Computed values

We ran PBEsol on ScHg₂RbTe₄ (I222) and found that its hole conductivity effective mass (directional harmonic mean) is 1.162 m0.
We ran r²SCAN on CaNbO2 (R-3m) and found that its enthalpy of formation is -2.37 eV per atom.
When Cd₅OS₄ (I4̄m2) is calculated with MACE-MPA-0 (machine-learned potential) (remark: without LO-TO splitting), the highest optical phonon frequency at Γ is 349 cm-1.
When RaAs₂O₆ (P3̄1m) (uniaxially strained by +1.6% along [11̄00]) is calculated with TPSS, the calculated band gap is 3.59 eV.
When TeAsI (P2₁/m) (+2.4% (100) biaxial strain, out-of-plane dimension fixed) is calculated with HLE16 (remark: doubtful), the electron band mass is 0.51 m0.
When In₂Ni₂LaMg (P3̄m1) is calculated with r²SCAN, the density of states within about 0.2 eV of the Fermi energy is 0.737 states/eV per atom.
We ran HSE06 on Rh₇Mn (Fm3̄m) and found that its net spin moment is 0.02 μB/atom.
When Zr₄Ba₄O₁₁ (Amm2) is calculated with HSE06 (remark: doubtful), the calculated lowest direct bandgap is 1.072 eV.
We ran rVV10 on C₈H₇ClO₂Ru (P1̄) (remark: doubtful) and found that its electron band mass is 2.86 m0.
When AlNiTi₆ (Pm3̄) (biaxially strained by -1% in the (001) plane) is calculated with MEAM (force field), the mean atomic volume is 16.0 Å^3/atom.
We ran LDA on MoCr₄N₃ (P6₃/mmc) (remark: doubtful: it includes the strain energy of another functional's geometry) and found that its enthalpy of formation is -0.39 eV per atom.
When IrGe (Pnma) is measured, the volume is 15.37 Å³/atom (diffraction). We ran MS1 on IrGe (P2₁3) and found that its mean atomic volume is 14.2 Å^3/atom.